Simulation summary

Ba2 Cu3 La1 O6 (space group P4/mmm, #123), cell parameters taken from Ba₂LaAg₃O₆ | PBEsol (remark: doubtful) | electronic DOS in a window of about ±0.4 eV centered on the Fermi energy 0.327 states/eV per atom | near-EF spin polarization -31.11 %
IrMoO5 (space group Pmma) | optB88-vdW | electronic DOS in a window of about ±0.4 eV centered on the Fermi energy 0.402 states/eV per atom
C1 Ge1 Si1 Sn1 (space group P3m1, #156) | LDA | electronic DOS in a window of about ±0.4 eV centered on the Fermi energy 0.290 states/eV per atom
NbFe6Ge6 (space group P6/mmm) | PBEsol | electronic DOS in a window of about ±0.4 eV centered on the Fermi energy 0.962 states/eV per atom | near-EF spin polarization -41.01 % | maximum spin magnetic moment on a single atom 1.347 μ_B [experiment: ordered moment = 2.05 μB (for Fe, 2 K, powder neutron diffraction)]
Ni3GeSi2 (space group Pm), +2% uniaxial strain along [001] | TPSS | electronic DOS in a window of about ±0.4 eV centered on the Fermi energy 0.308 states/eV per atom
CoNi3Si8 (space group Pm-3m) | MS2 (remark: doubtful) | electronic DOS in a window of about ±0.4 eV centered on the Fermi energy 0.151 states/eV per atom
PbSiGe2 (space group P3m1) | r2SCAN | electronic DOS in a window of about ±0.4 eV centered on the Fermi energy 0.145 states/eV per atom
Si8 Ta3 Ti1 (space group C222, #21), uniaxial [010] strain of -2.4% | LDA | electronic DOS in a window of about ±0.4 eV centered on the Fermi energy 0.298 states/eV per atom
C14 ScFe₂, -3% isotropic strain within the (10-10) plane | PBEsol | electronic DOS in a window of about ±0.4 eV centered on the Fermi energy 0.993 states/eV per atom | near-EF spin polarization 0.50 % | maximum spin magnetic moment on a single atom 1.313 μ_B | avg. in-plane stress (+ = tension) -8.732 GPa
RuFe2Pt (space group P4/mmm), +1% biaxial strain in the (001) plane | r2SCAN | electronic DOS in a window of about ±0.4 eV centered on the Fermi energy 0.666 states/eV per atom | maximum spin magnetic moment on a single atom 3.122 μ_B
Co7 Mo3 Nb3 (space group R3m, #160) | PBE | electronic DOS in a window of about ±0.4 eV centered on the Fermi energy 1.273 states/eV per atom
ZnMnSeTe (space group R-3m), spins alternating (10-10) planes | PBEsol | electronic DOS in a window of about ±0.4 eV centered on the Fermi energy 0.341 states/eV per atom | maximum spin magnetic moment on a single atom 4.456 μ_B | ΔE vs. FM start -41.75 meV per Mn atom
Al2 C4 Ta3 Ti3 (space group P-3m1, #164), sheared by +1.5% between the [1-100] and [0001] axes | PBEsol | electronic DOS in a window of about ±0.4 eV centered on the Fermi energy 0.312 states/eV per atom | E(ε) − E(0) 1.421 meV/atom | τ_shear 2.378 GPa
C4 Ta5 Ti3 (space group P3m1, #156), uniaxial [0001] strain of -1% | PBE (remark: doubtful: the average over energy may be far from the value at the Fermi level itself, and can even change the other way) | electronic DOS in a window of about ±0.4 eV centered on the Fermi energy 0.616 states/eV per atom
F3 Pd4 S5 (space group Imm2, #44), at 6 GPa | PBEsol | electronic DOS in a window of about ±0.4 eV centered on the Fermi energy 0.632 states/eV per atom
B3 Ga2 In1 N6 (space group P3m1, #156) | LDA | electronic DOS in a window of about ±0.4 eV centered on the Fermi energy 0.216 states/eV per atom